Crystal; Space group; expt.; Theory; Remark; Result
Y3Ga5O12; Ia-3d; -; r2SCAN; -; formation enthalpy -2.82 eV atom⁻¹
Ba₄MnTiO₈; #65; -; r2SCAN+U; -; "ρ 6.19 g cm⁻³; formation energy with respect to competing phases 8 meV atom⁻¹"
SmPtSi; #109; -; r2SCAN; -; "shear modulus 44 GPa; elastic modulus (E) 119 GPa"
HgCd₂S₃; #9; -; a model fitted to full electron-phonon transport (PBEsol, on bands fitted to HSE06's); -; maximum n-type power factor 4.7 μW/(cm K²)
cubic ZrOS; -; -; r2SCAN; -; "average sound velocity v_m 3.85 km s⁻¹; longitudinal sound velocity along the fastest direction 6.73 km s⁻¹; minimum sound velocity over all directions 3.36 km s⁻¹; acoustic impedance Z (polycrystal) 33.0 MRayl; minimum lattice thermal conductivity at 300 K (Cahill model) 1.02 W/mK"
Hf2Se; P63/mmc; -; r2SCAN+rVV10; -; atomic volume 20.6 Å³ per atom
Tb₂MgTiO₆; #14; -; r2SCAN; -; lattice contribution to the thermal conductivity at 300 K, maximized over direction (Boltzmann equation, r2SCAN functional) 5.62 W/mK
Ho₆YSe₈; #225; -; r2SCAN+rVV10; 4f moments left out; net magnetic moment μ 0.00 Bohr magnetons per atom
weberite-type Na₂Te₂O₇; -; -; HSE06, on the structure from r2SCANh; -; HSE06 electronic dielectric constant 3.30
Sb₈Te₃; #166; -; r2SCAN+rVV10; -; atomic volume 31.6 Å³ per atom
Y₄GeS₃; #139; -; r2SCAN; -; incompressibility 89 GPa
ordered Hf₂.₅Zr₀.₅C₂; #12; -; r2SCAN; -; electron-phonon resistivity at 300 K 85.9 uOhm cm
BeGeSbP; Cc; -; r2SCAN; -; formation enthalpy -0.13 eV atom⁻¹
spinel CoCr₂O₄; -; -; r2SCAN+U; without scattering by spins; "κ_ph,a (300 K, r2SCAN+U BTE) 54.15 W/mK; b-axis κ_L at 300 K from the phonon BTE with r2SCAN+U 54.15 W/mK; κ_ph ∥ c (300 K, BTE, r2SCAN with Hubbard U) 54.15 W/mK; largest eigenvalue of κ_lat (r2SCAN+U, phonon BTE, T = 300 K) 54.15 W/mK; average κ_L at 300 K without isotope scattering (r2SCAN+U, phonon BTE) 54.59 W/mK"
MgAg₃Sn; #63; -; r2SCAN+rVV10; -; formation enthalpy -0.07 eV atom⁻¹
FeTiTe; F-43m; -; r2SCAN; -; "r2SCAN phonon thermal conductivity in the a direction at 300 K from Boltzmann transport theory 24.17 W/mK; b-axis κ_l at T = 300 K obtained by solving the BTE with the r²SCAN functional 24.17 W/mK; r2SCAN BTE lattice thermal conductivity along c at 300 K 24.17 W/mK; MFP below which phonons contribute 50% of κ_lat at 300 K (r²SCAN, BTE) 66.2 nm; isotope-pure κ_ph at T = 300 K, averaged over directions (BTE, r2SCAN) 25.70 W/mK; four-phonon scattering rate of heat-carrying phonons normalized to their total rate at 300 K (Boltzmann equation, r2SCAN functional) 2.6 %"
Sr₂La₂O₅; #64; -; r2SCAN+rVV10; -; incompressibility 114 GPa
BaZnTe₂O₇; #40; volume = 14.12 Å³/atom (296 K, diffraction); r2SCAN; -; atomic volume 14.3 Å³ per atom
ThCr2Si2-type BaCo2As2; I4/mmm; -; r2SCAN; -; "shear modulus 43 GPa; elastic modulus (E) 106 GPa"
ordered BeTe₀.₇₅S₀.₂₅; #115; -; r2SCAN+rVV10; -; formation enthalpy -0.58 eV atom⁻¹
BaPb(BO₃)₂; #148; -; r2SCAN; -; "shear modulus 35 GPa; elastic modulus (E) 93 GPa"
Mg₂In₂SeS₄; #164; -; HSE06+D3; -; calculated band gap 1.50 eV
barium tetragermanate-type BaSi₄O₉; #150; -; r2SCAN; -; atomic volume 11.7 Å³ per atom
Cu₂CdSiS₄; #121; Cu2CdSiS4 (orthorhombic, Pmn21): band gap = 2.45 eV; HSE06; -; calculated band gap 2.30 eV